{"compound": "AgAlTeSe", "space_group": "No. 24", "method": "HSEsol", "calculated direct band gap [eV]": 1.99, "calculated band gap with SOC [eV]": 1.81, "theoretical density [g/cm^3]": 5.29, "energy above the convex hull of competing phases [meV per atom]": 18}
{"compound": "Fe5Rh3", "space_group": "Im-3m", "method": "DFT-PBE", "enthalpy of formation [eV/atom]": -0.04}
{"compound": "NaGeCl3", "space_group": "No. 173", "method": "rev-vdW-DF2", "magnetic moment per atom [μB per atom]": 0.00}
{"compound": "BeMnAl2O6", "space_group": "No. 4", "method": "r2SCAN+U", "magnetic moment per atom [μB per atom]": 0.00}
{"compound": "Ba2LaTaO6", "space_group": "No. 14", "method": "DFT-HSE06", "V/N [A^3/atom]": 16.1}
{"compound": "Si2(CN2)N2", "space_group": "No. 41", "method": "r2SCAN+rVV10", "enthalpy of formation [eV/atom]": -0.80}
{"compound": "CoV2O6", "space_group": "No. 136", "method": "DFT-r2SCAN", "magnetic moment per atom [μB per atom]": 0.11, "measured": "CoV2O6 (P-1): saturation moment per atom = 0.3222 μB (powder, in a saturating field, 2 K, magnetisation isotherm)"}
{"compound": "NaMoF6", "space_group": "No. 12", "method": "r2SCAN+U", "V/N [A^3/atom]": 16.5, "measured": "NaMoF6 (Fm-3m): volume = 17.19 Å³/atom (diffraction)"}